Computed values

With HSEsol, we obtain for triclinic Na₂Be₄(B₂O₅)(BO₃)₂ [P1, no. 1] an average volume per atom of 9.4 Å³ per atom.

Calculations on calcite-type FeCO₃ with r²SCAN+D3 (remark: D3 may have made this false) yield a c33 of 149 GPa, a c44 of 44.4 GPa and a c66 of 58.3 GPa. Measurements on it find a C33 of 125 GPa (by Brillouin spectroscopy), a C44 of 41 GPa (by Brillouin spectroscopy) and a C66 of 59 GPa (give or take 3, by Brillouin spectroscopy).

Calculations on cubic Li₂ZnGe [F-43m, no. 216] with LAK yield a calculated band gap Eg of 0.14 eV.

With r²SCANh, we obtain for orthorhombic CsDyCdSe₃ [Cmcm, no. 63] (remark: 4f levels left out) a calculated direct band gap of 3.23 eV. Measurements on CsDyCdSe3 (Cmcm) find a band gap of 2.51 eV (single crystal, (001) face).

With r²SCAN, we obtain for orthorhombic BaTm₂ZnO₅ [Pnma, no. 62] an average volume per atom of 13.3 Å³ per atom. Experimentally, it has a volume of 13.57 Å³/atom (diffraction).

With vdW-DF3-opt2, we obtain for cubic RbCaF₃ a formation enthalpy of -3.63 eV atom⁻¹.

With AM05, we obtain for cubic CoPt₃ [Pm-3m, no. 221] a c33 of 361 GPa, a c44 of 137 GPa and a c66 of 137 GPa. Experimentally, it has a C44 of 102 GPa (L12 ordered (Cu3Au type), single crystal, 300 K, inelastic neutron scattering).

Calculations on MgCu2 [Fd-3m] with GGA-PBE yield a lattice parameter a of 7.041 Å. In experiments on MgCu2 (Fd-3m), a = 7.01 Å (MgCu2 type (C15)).

With r²SCAN, we obtain for orthorhombic HoAu₃ [Pmmn, no. 59] a lattice parameter a of 4.994 Å, a b-axis lattice constant of 6.124 Å and a unit-cell edge length c of 5.097 Å. In the lab, it shows a = 4.966, b = 6.06, c = 5.086 Å (diffraction, on the paper's own axes).

Calculations on NaCl-type BaO with optB86b-vdW yield a lattice parameter a of 5.521 Å. Measurements on it find a = 5.52 Å (powder, X-ray diffraction).

With B3LYP, we obtain for fluorite-type LaH2 [Fm-3m] a lattice parameter a of 5.714 Å. Measurements on LaH2 (Fm-3m) find a = 5.669 Å (fcc).

With r²SCAN, we obtain for InN a bulk modulus K of 139 GPa. As measured, InN (P63mc) has a bulk modulus of 125.5 GPa (powder, x-ray diffraction in a diamond-anvil cell).